First-principles data

We ran DFT (PBEsol) on ordered Sn0.375Si0.625 [No. 38] and found that its lattice parameter a is 4.138 angstrom, its length of lattice vector b is 8.199 angstrom, its length of lattice vector c is 11.77 angstrom, its density is 4.131 g/cc and its mean nearest-neighbour distance is 2.466 angstrom. We ran PET-OMAD-S (machine-learned potential) on GaInBN3 [No. 156] and found that its second-order elastic constant C11 is 102.1 GPa, its second-order elastic constant C12 is 270.0 GPa, its second-order elastic constant C13 is 124.5 GPa, its second-order elastic constant C33 is 445.3 GPa and its second-order elastic constant C44 is 45.26 GPa. We ran DFT (PBEsol) on CoAgNi2Ge4 [Pm] and found that its density is 8.444 g/cc, its mean nearest-neighbour distance is 2.360 angstrom, its lattice parameter a is 5.475 angstrom, its length of lattice vector b is 3.491 angstrom, its length of lattice vector c is 5.914 angstrom and its angle β between the conventional lattice vectors a and c is 90.62 °. We ran DFT (PBEsol) on InTaO2 [No. 166] and found that its cell volume per atom is 15.1 Å³/atom. We ran DFT (PBEsol) on HfPdSiP [No. 129] and found that its density is 9.234 g/cc, its mean nearest-neighbour distance is 2.583 angstrom, its lattice parameter a is 3.671 angstrom, its length of lattice vector c is 9.181 angstrom and its average nearest-neighbor distance at the 8-coordinate Pd site is 2.555 angstrom. We ran hybrid DFT (HSE06) on Li2CdSiTe4 [No. 82] (+6.75% shear strain between [100] and [001]) and found that its theoretical minimum vertical band gap is 2.429 eV. We ran DFT (LDA) on TaNb2C3 [No. 71] and found that its DOS within ~0.2 eV of EF is 0.338 states/eV per atom. We ran DFT (PBE) on zinc blende gallium(III) phosphide [No. 216] and found that its cell volume per atom is 21.0 Å³/atom. Experiment gives it a volume of 20.24 Å³/atom (diffraction). We ran DFT (PBE) on MnVAsSb [No. 156] (at 4 GPa) and found that its DOS within ~0.2 eV of EF is 0.790 states/eV per atom, its Fermi velocity averaged over the Fermi surface is 2.261 10⁵ m/s, its spin polarisation in the vicinity of the Fermi level is -16.98 % and its maximum atom-resolved spin moment is 2.598 μB. We ran DFT (PBE) on Pb2NbTiO6 [No. 123] (+1% uniaxial strain along [110]) and found that its cell volume per atom is 13.1 Å³/atom. When a nanosheet of ordered W0.5Mo0.5S2 (-1.5% uniaxial strain along a shortest lattice vector) is calculated with GFN1-xTB (tight binding) (remark: doubtful), the hole effective mass (harmonic mean over directions) is 1.250 m_e. When rhombohedral elemental antimony is calculated with DFT (PBE) (remark: doubtful), the DOS within ~0.2 eV of EF is 0.066 states/eV per atom.